{"formula": "ScAlN2", "sg": "P-4m2", "xc": "SCAN", "computed band-gap energy [eV]": 2.46}
{"formula": "AlSnTe3", "sg": "P-31m", "case": "on the lattice of AlGeTe3", "xc": "HSE06", "computed band-gap energy [eV]": 0.92}
{"formula": "BiSI", "sg": "C2/m, No. 12", "measured": "BiSI (Pnma): band gap 1.59 eV", "xc": "rVV10", "computed band-gap energy [eV]": 1.28}
{"formula": "HfSn3O8", "sg": "P-4m2", "case": "-1.5% uniaxial strain along [001]", "xc": "DD-r²SCANH", "computed band-gap energy [eV]": 5.29}